{"formula": "GaAl(BO3)2", "sg": "R-3", "xc": "r2SCAN", "mean atomic volume [Å3/atom]": 8.2}
{"formula": "Y2TeO6", "sg": "P212121", "xc": "r2SCAN", "mean atomic volume [Å3/atom]": 13.2, "experiment": "volume 13.08 Å³/atom (293 K, diffraction)"}
{"formula": "NaCl", "xc": "r2SCAN", "mean atomic volume [Å3/atom]": 22.1, "experiment": "volume 22.43 Å³/atom (298 K, diffraction)"}
{"formula": "MgSeO3", "sg": "Pnma", "xc": "r2SCAN", "mean atomic volume [Å3/atom]": 11.4}